Computed values

CuMg2InS4 (I-42m) / HSE06+D3 / calculated band gap: 2.61 eV
KBaLaWO6 (F-43m) / HSE06 hybrid DFT / calculated band gap: 3.98 eV
CaCd2P2 (P-3m1) / TASK / calculated band gap: 1.94 eV [lab value: band gap = 1.58 eV (powder, photoluminescence)]
intermetallic Ti6Ni7 (I4/mmm) / r2SCAN meta-GGA / calculated band gap: 0.00 eV
PbAs2O6 (P-31m) / DD-r2SCANH with spin-orbit coupling / calculated band gap: 4.60 eV
BaSrCaP2 (Cmc21) / r2SCAN+rVV10 / calculated band gap: 1.37 eV
cubic GeTe / HSE06 hybrid DFT / calculated band gap: 0.42 eV [lab value: GeTe (amorphous): optical gap = 0.7 eV (amorphous)]
Sn(PO4)(OH) (P-1) / r2SCANh / calculated band gap: 5.16 eV
SrLaZnRuO6 (F-43m) / r2SCAN meta-GGA / calculated band gap: 1.11 eV
CdGaSbS (R3m) / DD-r2SCANH with spin-orbit coupling / calculated band gap: 0.80 eV
NbGeAs (P4/nmm) / r2SCAN meta-GGA / calculated band gap: 0.00 eV
MgCdSeS (P3m1) / TASK / calculated band gap: 3.16 eV
RuGe2 (ruthenium germanide) (C2/m) / r2SCAN meta-GGA / calculated band gap: 0.00 eV
CaGd2Te4 (C2/m) / HSE06 hybrid DFT / calculated band gap: 1.67 eV
ScSbS3 (Pnma) / HSE06 with spin-orbit coupling / calculated band gap: 2.07 eV
Au2V2O7 (gold vanadium oxide) (C2/c) / r2SCAN+U / calculated band gap: 0.32 eV